Compound & Symmetry & System & Theory & Remark & Result & expt. \\
\hline
Li$_{3}$NbS$_{2}$Te$_{2}$ & Cmm2 & neutral S$_{Te}$, 32-atom cell & HSE06@PBE & - & calculated max. energy gap near E$_{F}$ 2.092 eV; calculated energy gap between occupied and unoccupied states 2.092 eV & - \\
Ge$_{3}$N$_{4}$ & I$\bar{4}$3d & neutral Ge$_{i}$, 28-atom cell & GGA-PBEsol & - & maximum host-atom displacement 1.127 angstrom & - \\
L12 YAl$_{3}$ & Pm$\bar{3}$m & - & GGA-PBE & - & average volume per atom 19 Å3/atom & - \\
FeCo3 & C2/c & (001) surface, 6.1 Å film & GGA-PBEsol & - & density of electronic states g(E) within roughly 0.2 eV on either side of the Fermi level 0.993 states/eV per atom; spin polarization ratio near the Fermi energy -51.82 %; maximum site-projected spin moment 2.704 Bohr magnetons & - \\
tetragonal AgI & P4/nmm & 2D sheet, 1 layer & HSE & - & calculated minimum direct band gap 3.123 eV & bulk AgI (P63mc): band gap = 2.8 eV \\
B2 WMo & Pm-3m & - & GGA-PBEsol & - & unit-cell edge length a 3.143 angstrom; theoretical density 14.97 g/cm³; average nearest-neighbor distance ⟨d$_{NN}$⟩ 2.722 angstrom; shortest interatomic distance 2.722 angstrom & - \\
NaLi3Ge8N12 & Cm & - & PBEsol0 & doubtful: it includes the strain energy of another functional's geometry & excess enthalpy over a mechanical mixture of Cmc21 LiGe$_{2}$N$_{3}$ and Cmc21 NaGe$_{2}$N$_{3}$ 11.71 meV per atom & - \\
InGaS$_{3}$ & R3c & (11$\bar{2}$0) face, 12.7 Å film & GGA-PBEsol & - & ionization energy 6.6 eV & - \\
Si3GeSn2 & P3m1 & - & GGA-PBEsol & doubtful & density of electronic states g(E) within roughly 0.4 eV on either side of the Fermi level 0.230 states/eV per atom & - \\
Rb$_{2}$O & R$\bar{3}$m & (10$\bar{1}$1) face, 7.3 Å film & GGA-PBEsol & doubtful: it includes the strain energy of another functional's geometry & surface energy 0.2 J/m2 & - \\
Li$_{2}$AuCd & Fm$\bar{3}$m & Ga$_{Cd}$, 1 in 8 & PET-MAD-S 1.6 (machine-learned potential) & - & substitutional energy 0.1 eV & - \\
NdNi2Si2 & I4/mmm & - & PET-OMat-S (machine-learned potential) & - & average volume per atom 16 Å3/atom & volume = 15.53 Å³/atom (diffraction) \\
Zn$_{2}$SiO$_{4}$ phase II & - & neutral Zn$_{Si}$, 28-atom cell & GGA-PBE & - & total magnetic moment per cell 2 Bohr magnetons; maximum site-projected spin moment 0.283 Bohr magnetons & - \\
Sb2SeTe2 & R3m & neutral Te vacancy (3-fold site), 35-atom cell & PBE+D3(BJ) & - & average outward displacement of the defect's nearest neighbors -0.151 angstrom; maximum host-atom displacement 0.185 angstrom & - \\
Ge$_{2}$N$_{2}$O & Cmc2$_{1}$ & neutral V$_{Ge}$, 30-atom cell, from the pure elements & MACE-MPA-0 (machine-learned potential) & - & E$_{form}$ 8.6 eV & - \\
chalcopyrite CuAlS$_{2}$ & I$\bar{4}$2d & - & HSE & - & calculated band gap 3.0 eV & band gap = 3.5 eV (chalcopyrite, direct) \\
ordered In$_{0.75}$Ga$_{0.25}$As & R3m & P$_{As}$ (site 4 of 4), 1 in 16 & PET-MAD-S 1.6 (machine-learned potential) & - & substitutional energy -0.1 eV & - \\
Cr$_{2}$AsPS$_{8}$ & - & 2D sheet & GGA-PBEsol & - & ionization energy 5.7 eV & - \\
Pd$_{6}$GeSi$_{2}$ & P$\bar{6}$2m & - & PET-OMat-S (machine-learned potential) & without LO-TO splitting & top zone-centre optical mode 333 cm-1 & - \\
hcp Cu & - & neutral N$_{i}$, under +2% of biaxial strain in the (0001) plane, 36-atom cell & GGA-PBEsol & - & density of electronic states g(E) within roughly 0.4 eV on either side of the Fermi level 0.291 states/eV per atom & - \\
B20 PtAl & P2$_{1}$3 & neutral Al$_{Pt}$, 32-atom cell & WC & - & density of electronic states g(E) within roughly 0.4 eV on either side of the Fermi level 0.178 states/eV per atom & - \\
InGaSeTe & R3m & neutral Te-on-In antisite, under +1% of biaxial strain in the (0001) plane (on the ordered crystal's own axes), 28-atom cell & LDA & doubtful & total magnetic moment per cell 0.185 Bohr magnetons; maximum site-projected spin moment 0.056 Bohr magnetons & - \\
YCdInO$_{4}$ & R3m & - & HSE06@PBE & - & calculated max. energy gap near E$_{F}$ 2.465 eV; calculated energy gap between occupied and unoccupied states 2.465 eV & - \\
IrRhNiAl$_{3}$ & P4mm & - & GGA-PBE & - & lowest zone-center optical phonon frequency (negative if imaginary) 99.97 cm-1 & - \\